DFT results

crystal, space group, system, method, remark, result, expt.
rhombohedral LaTiP2, R-3m, -, PBEsol+SOC, -, calculated band gap E_g 0.00 eV, -
hexagonal TaWMo2Co12, P-6m2, ε_biax = -2% in the (0001) plane, EAM (force field), -, average volume per atom 11.8 A^3/atom, -
hexagonal YRu3Si2, P6/mmm, "biaxially strained by +2% in the (10-10) plane, cell otherwise fixed", r²SCAN, -, mean nearest-neighbour distance 2.568 Å; minimum first-shell distance around Si 2.438 Å; longest Si–X distance (X = first-shell neighbor) 2.449 Å, -
monoclinic LiFeI4, P2/m, FM, MS1, doubtful: it includes the strain energy of another functional's geometry, ΔH_f -0.60 eV atom⁻¹, -
hexagonal PrNi5, P6/mmm, ε_biax = +0.8% in the (0001) plane, PBEsol, -, average volume per atom 13.1 A^3/atom, unstrained PrNi5 (P6/mmm): volume 14.17 Å³/atom (diffraction)
tetragonal CsKSe, P4/nmm, -, optB88-vdW, -, calculated minimum direct band gap 2.041 eV, -
NbRu5NiAl5, I-4m2, -, r²SCAN, -, ΔH_f -0.74 eV atom⁻¹, -
Sc2Sb2S3Te3, P2/m, -, HSE06+D3(BJ), -, calculated minimum direct band gap 1.011 eV, -
Ga3AlTeSe3, P3m1, -, LDA, doubtful: it includes the strain energy of another functional's geometry, ΔH_f -0.48 eV atom⁻¹, -
TaCo2Al, Fm-3m, -1% biaxial strain in the (110) plane, PBEsol, -, magnetic moment 0.48 μ_B/atom, "unstrained TaCo2Al (L2_1, Fm-3m): saturation moment per atom 0.375 μB"
tetragonal Ca2Cr2O5, P4/mmm, -, OFR2, not the ground state, magnetic moment 0.67 μ_B/atom, -
Sc2Zr6AsP3, Amm2, -, r²SCAN, -, average volume per atom 18.9 A^3/atom, -
cubic Sr2MnReO6, Fm-3m, P = 8 GPa, LAK, doubtful, magnetic moment 0.14 μ_B/atom, "Sr2MnReO6 (double perovskite, P21/c) at ambient pressure: saturation moment per atom 0.28 μB (4.2 K, at 5 T)"
monoclinic In3AlN2Sb2, Cm, -, PET-MAD-S 1.6 (machine-learned potential), -, ΔH_f -0.06 eV atom⁻¹, -
rhombohedral CrGaB2O6, R-3, 120-degree spiral spin configuration, AM05, -, magnetic moment 0.00 μ_B/atom, -
YPd6Sb, P4/mmm, -, OFR2, -, density of states N(E) averaged over approximately E_F ± 0.2 eV 0.417 states/eV per atom, -
rhombohedral BaCa2Sc4O9, R-3m, -, PBEsol, -, average volume per atom 13.7 A^3/atom, -
tetragonal VRh, P4/mmm, -, WC, -, ΔH_f -0.38 eV atom⁻¹, -
Sr3NiAs2O9, P-3m1, -, HSE03, -, magnetic moment 0.13 μ_B/atom, -
Sr3Zn4Si2, C2/m, -, optB88-vdW, -, density of states N(E) averaged over approximately E_F ± 0.2 eV 0.484 states/eV per atom, -
orthorhombic KNaNb2S6, Pmm2, -, HSE06, -, calculated band gap E_g 0.38 eV, -
orthorhombic TaVAl6, Cmmm, -, PBEsol, -, average volume per atom 15.0 A^3/atom, -
Fe7Pt, Cmmm, +1% biaxial strain in the (010) plane, PBEsol, -, longest Fe–X distance (X = first-shell neighbor) 3.008 Å; ε_⊥ (normal to the (010) plane) -0.739 %, -
H4SnNCl3, R3, -, rev-vdW-DF2, -, ΔH_f -0.80 eV atom⁻¹, -
tetragonal Pb2CuInO3S, P4/nmm, -, PBEsol, -, calculated band gap E_g 0.23 eV, -
cubic MoMg6, Fm-3m, -, PET-OMat-S (machine-learned potential), -, bulk modulus B 45 GPa, -
rhombohedral MgSn2Bi2, R-3m, -, PBEsol, -, ΔH_f -0.04 eV atom⁻¹, -
cubic Ir2VAl, Fm-3m, -, r²SCAN+SOC, -, density of states N(E) averaged over approximately E_F ± 0.2 eV 0.930 states/eV per atom; maximum local spin moment 1.565 Bohr magnetons; largest absolute orbital contribution to an atom's magnetic moment 0.046 Bohr magnetons, -
orthorhombic PuPd, Pnma, -, PBEsol, -, density of states N(E) averaged over approximately E_F ± 0.2 eV 3.953 states/eV per atom; spin polarization near E_F 87.02 %; arithmetic mean of the Voigt and Reuss shear moduli 17.42 GPa; aggregate Young's modulus Y (VRH) 49.03 GPa; maximum local spin moment 4.940 Bohr magnetons; Poisson's ratio (Voigt–Reuss–Hill average) 0.407, -
PbSn4Te5, C2/m, -, PET-OMat-S (machine-learned potential), without LO-TO splitting, highest Γ-point phonon frequency 111 cm^-1, -
cubic MnIrCoSn, F-43m, -, HSE06, without LO-TO splitting, highest Γ-point phonon frequency 220 cm^-1, -
rhombohedral BaVCl6, R-3, -, LDA, -, magnetic moment 0.12 μ_B/atom, -